Calculated properties

AlFe$_{2}$O$_{7}$Sr$_{2}$Y (Ima2, #46) by HSE → electronic contribution to the dielectric constant 3.82, real part of the refractive index 1.95, optical birefringence 0.010, optical reflectivity at photon energies below E$_{g}$ 0.104, electronic polarizability α$_{e}$ 20.1 Å³ per formula unit
KNaO$_{5}$SmTa (P4/nmm, #129) by HSE → electronic contribution to the dielectric constant 3.11, real part of the refractive index 1.76, optical birefringence 0.043, optical reflectivity at photon energies below E$_{g}$ 0.076, electronic polarizability α$_{e}$ 13.1 Å³ per formula unit
CoF$_{6}$Pt (R-3, #148) by HSE → electronic contribution to the dielectric constant 2.96, real part of the refractive index 1.72, optical birefringence 0.043, optical reflectivity at photon energies below E$_{g}$ 0.070, electronic polarizability α$_{e}$ 9.31 Å³ per formula unit
C$_{4}$H$_{6}$BCrF$_{5}$N$_{2}$ (C2/c, #15) by r²SCAN+rVV10 and HSE06 → electronic contribution to the dielectric constant 2.20, ionic dielectric constant ε$_{ion}$ 2.10, real part of the refractive index 1.48, optical birefringence 0.171, optical reflectivity at photon energies below E$_{g}$ 0.038, electronic polarizability α$_{e}$ 13.9 Å³ per formula unit
Sr2AlSbTe5 (Cmc21) by r²SCAN and r²SCAN+rVV10 → electronic contribution to the dielectric constant 9.80, ionic dielectric constant ε$_{ion}$ 22.8, real part of the refractive index 3.13, optical birefringence 0.334, optical reflectivity at photon energies below E$_{g}$ 0.266, electronic polarizability α$_{e}$ 52.9 Å³ per formula unit
Sr3Mn2NbO9 (P-3m1) by r²SCAN+U and HSE06 → electronic contribution to the dielectric constant 7.80, ionic dielectric constant ε$_{ion}$ 25.6, real part of the refractive index 2.79, optical birefringence 0.050, optical reflectivity at photon energies below E$_{g}$ 0.223, electronic polarizability α$_{e}$ 29.7 Å³ per formula unit
Ca$_{2}$Mn$_{3}$O$_{8}$ (C2/m, #12) by HSE → electronic contribution to the dielectric constant 4.87, real part of the refractive index 2.21, optical birefringence 0.468, optical reflectivity at photon energies below E$_{g}$ 0.141, electronic polarizability α$_{e}$ 20.2 Å³ per formula unit
LiH$_{4}$IO$_{6}$·H$_{2}$O (P-1, #2) by HSE → electronic contribution to the dielectric constant 2.67, real part of the refractive index 1.64, optical birefringence 0.081, optical reflectivity at photon energies below E$_{g}$ 0.058, electronic polarizability α$_{e}$ 11.2 Å³ per formula unit
Mg4Te3Se (P-4m2) by r²SCAN and r²SCAN+rVV10 → electronic contribution to the dielectric constant 4.83, ionic dielectric constant ε$_{ion}$ 2.32, real part of the refractive index 2.20, optical birefringence 0.007, optical reflectivity at photon energies below E$_{g}$ 0.140, electronic polarizability α$_{e}$ 33.6 Å³ per formula unit
CsF$_{3}$OV (Pbam, #55) by r²SCAN+U and HSE06 → electronic contribution to the dielectric constant 2.42, ionic dielectric constant ε$_{ion}$ 4.42, real part of the refractive index 1.56, optical birefringence 0.054, optical reflectivity at photon energies below E$_{g}$ 0.047, electronic polarizability α$_{e}$ 7.93 Å³ per formula unit
δ-rubidium triiodoplumbate by r²SCAN and r²SCAN+rVV10 → electronic contribution to the dielectric constant 4.60, ionic dielectric constant ε$_{ion}$ 7.61, real part of the refractive index 2.15, optical birefringence 0.147, optical reflectivity at photon energies below E$_{g}$ 0.133, electronic polarizability α$_{e}$ 27.6 Å³ per formula unit; vs experimental value: RbPbI3 (Pnma): electronic permittivity = 4.82 (film, refractive index from interference)
BiO$_{6}$RhSr (P-31c, #163) by HSE → electronic contribution to the dielectric constant 6.97, real part of the refractive index 2.64, optical birefringence 1.063, optical reflectivity at photon energies below E$_{g}$ 0.203, electronic polarizability α$_{e}$ 21.3 Å³ per formula unit